DFT results

1. InSb in Fm-3m, on the lattice of InAs: r2SCAN+SOC bulk modulus K 137 GPa [experiment: unstrained InSb (F-43m): bulk modulus = 48.31 GPa]
2. Ti4ZnSnN2 in No. 187: PET-OMAD-S (machine-learned potential) bulk modulus K 140 GPa
3. Ga3AlO6 in No. 146: r2SCAN bulk modulus K 240 GPa
4. Al2NP in No. 160: MACE-MPA-0+D3(BJ) (machine-learned potential) bulk modulus K 120 GPa
5. Mn3Cu3CdAl5 in No. 99: MACE-MPA-0 (machine-learned potential) bulk modulus K 104 GPa
6. RuPdGe2 in Pmc21: PET-OMAD-S (machine-learned potential) bulk modulus K 164 GPa
7. rock-salt indium mononitride: LDA bulk modulus K 194 GPa [experiment: bulk modulus = 170 GPa]
8. Rh in Fm-3m: CHGNet 0.3.0 (machine-learned potential) bulk modulus K 226 GPa [experiment: bulk modulus = 264 GPa (fcc, ultrasound)]
9. spinel Y2CaS4: PET-OMAD-S+D3(BJ) (machine-learned potential) bulk modulus K 60 GPa
10. MnNi2Cu in Cmmm: MACE-MPA-0 (machine-learned potential) (remark: not the ground state) bulk modulus K 151 GPa
11. zinc tin diarsenide (ZnSnAs2) in No. 115: SevenNet-l3i5 (machine-learned potential) bulk modulus K 51 GPa
12. TiVC2 in No. 123: PET-OMat-S (machine-learned potential) bulk modulus K 280 GPa